{"compound": "europium palladium silicide EuPd2Si2", "space_group": "I4/mmm", "method": "BLYP", "remark": "the same as without the splitting, since it is a metal in BLYP", "highest zone-centre mode frequency (LO/TO splitting included) [cm-1]": 297}
{"compound": "dysprosium gallium garnet (Dy3Ga5O12)", "method": "PBE+D3", "enthalpy of formation [eV/atom]": -2.62}
{"compound": "chalcopyrite CuGaS2", "method": "r2SCAN+D4", "remark": "the highest polar mode's", "TO(Γ) frequency [cm-1]": 368}
{"compound": "ICl", "space_group": "P21/c", "method": "r2SCAN+D4", "cell volume per atom [Å3/atom]": 34.9, "experiment": "volume 35.72 Å³/atom (diffraction)"}
{"compound": "α-Zn2SiO4", "method": "revPBE+D3", "a [angstrom]": 14.037, "length of lattice vector c [angstrom]": 9.368, "experiment": "a = 13.96, c = 9.35 Å (S1_3 type)"}
{"compound": "antifluorite Mg2Ge", "space_group": "Fm-3m", "system": "on the r2SCAN structure", "method": "r2SCAN with spin-orbit coupling", "theoretical E_gap [eV]": 0.37, "experiment": "band gap 0.55 eV (cubic)"}
{"compound": "Ba2GdNbO6", "space_group": "I4/m", "method": "HSE06+D3", "a [angstrom]": 5.919, "length of lattice vector c [angstrom]": 8.480, "experiment": "a = 5.994, c = 8.511 Å (tetragonal)"}
{"compound": "L12 YPd3", "method": "r2SCANh", "enthalpy of formation [eV/atom]": -0.95, "experiment": "formation enthalpy -316 kJ/mol (give or take 0.067, by direct synthesis calorimetry)"}
{"compound": "α-As2Te3", "space_group": "C2/m", "method": "vdW-DF3-opt2", "theoretical E_gap [eV]": 0.27, "experiment": "band gap 1.0 eV (monoclinic, 0 K)"}
{"compound": "A15 Cr3Ir", "method": "vdW-DF-cx", "a [angstrom]": 4.610, "experiment": "a = 4.668 Å (diffraction)"}
{"compound": "weissbergite (TlSbS2)", "space_group": "P-1", "method": "PBE+D3", "low-frequency dielectric constant": 41.8, "experiment": "static permittivity 11.891 (300 K)"}
{"compound": "orthorhombic CsPbBr3", "space_group": "Pnma", "system": "on the r2SCAN+rVV10 structure", "method": "r2SCAN+rVV10 with independent particles and HSE06's gap, at long wavelengths", "RI": 2.04, "birefringence Δn": 0.0444}
{"compound": "KAg2SbS3", "space_group": "P-1", "method": "r2SCAN+rVV10", "enthalpy of formation [eV/atom]": -0.54}
{"compound": "alpha-ZrSi", "method": "BEEF-vdW, with its ensemble's spread", "enthalpy of formation [eV/atom]": -0.93, "experiment": "formation enthalpy -37 kcal/mol (FeB type, 298 K)"}
{"compound": "Pb3(B3O7)(NO3)", "space_group": "Pnma", "method": "HSE06 hybrid DFT", "theoretical minimum direct energy gap [eV]": 4.57}
{"compound": "Yb", "space_group": "Fm-3m", "method": "vdW-DF3-opt2", "cell volume per atom [Å3/atom]": 32.9, "experiment": "Yb (P63/mmc): volume 41.63 Å³/atom (diffraction)"}
{"compound": "fluorite CdF2", "space_group": "Fm-3m", "method": "PET-OMat, harmonic, on a structure that the potential relaxed and DFT didn't", "remark": "without LO-TO splitting", "ω_max(Γ) [cm-1]": 285, "experiment": "highest zone-centre phonon 315 cm⁻¹ (300 K, Raman scattering)"}
{"compound": "strontium oxide SrO2", "space_group": "I4/mmm", "method": "rev-vdW-DF2", "theoretical E_gap [eV]": 2.97}
{"compound": "spessartine garnet Mn3Al2Si3O12", "method": "DFT (PBEsol)", "C33 [GPa]": 286, "C44 [GPa]": 80.5, "C66 [GPa]": 80.5, "experiment": "C44 95.2 GPa (spessartite, garnet, single crystal, 298 K, 95 mol% spessartite)"}
{"compound": "barite-type SrSO4", "method": "HSE06 hybrid DFT", "a [angstrom]": 8.378, "b-axis lattice constant [angstrom]": 5.413, "experiment": "a = 8.371, b = 5.355, c = 6.87 Å (diffraction, on the paper's own axes)"}
{"compound": "Ba2CoWO6", "space_group": "Fm-3m", "method": "PBE+U", "remark": "of the electrons alone, at long wavelengths", "RI": 2.25, "birefringence Δn": 0.000}
{"compound": "zinc arsenide Zn3As2", "space_group": "P42/nmc", "method": "OFR2", "enthalpy of formation [eV/atom]": -0.17, "experiment": "formation enthalpy -136 kJ/mol"}
{"compound": "CsCl-type CsBr", "space_group": "Pm-3m", "method": "BLYP", "orientation-averaged shear modulus G [GPa]": 4.50, "Young's modulus (isotropic average) [GPa]": 11.7, "ν_iso": 0.306, "C11 [GPa]": 23.7, "C12 [GPa]": 3.3, "C13 [GPa]": 3.3, "experiment": "shear modulus 8.85 GPa (CsCl structure, polycrystal, 298 K, Voigt-Reuss-Hill average of single-crystal constants, from single-crystal elastic constants), Young's modulus 22 GPa, Poisson's ratio 0.262 (CsCl type, single crystal, 298 K, Hill average of single-crystal constants, ultrasonic pulse), C11 30.7 GPa (CsCl type, single crystal, 298 K), C12 7.8 GPa (single crystal, 298 K, adiabatic)"}
{"compound": "nickel boride Ni2B", "space_group": "I4/mcm", "method": "r2SCAN+rVV10", "a [angstrom]": 4.917, "length of lattice vector c [angstrom]": 4.201, "experiment": "a = 4.993, c = 4.249 Å (CuAl2 type)"}
{"compound": "zinc blende GaAs", "space_group": "F-43m", "method": "LAK", "a [angstrom]": 5.758, "experiment": "a = 5.653 Å (sphalerite, 298 K)"}
{"compound": "Ba6SbB3S12", "space_group": "P21/c", "method": "DFT (PBEsol)", "theoretical minimum direct energy gap [eV]": 2.41}
{"compound": "palladium selenide PdSe", "space_group": "P42/mbc", "method": "PBE+D3", "enthalpy of formation [eV/atom]": -0.30}
{"compound": "copper iron selenide CuFeSe2", "space_group": "P-42m", "method": "B3LYP", "spin magnetic moment of Fe [μ_B]": 3.55}
{"compound": "alpha-CaB4O7", "method": "optB86b-vdW", "theoretical E_gap [eV]": 5.79}
{"compound": "wurtz-kesterite Li2ZnSnSe4", "method": "B3LYP", "theoretical minimum direct energy gap [eV]": 2.74, "experiment": "band gap 2.0 eV (powder, diffuse reflectance)"}
{"compound": "orthorhombic GdAlO3", "method": "rVV10", "cell volume per atom [Å3/atom]": 10.8, "experiment": "volume 10.38 Å³/atom (295 K, diffraction)"}
{"compound": "Ru3Sn7", "space_group": "Im-3m", "method": "HSE06+D3", "a [angstrom]": 9.212, "experiment": "a = 9.351 Å (Ir3Sn7 type (D8f))"}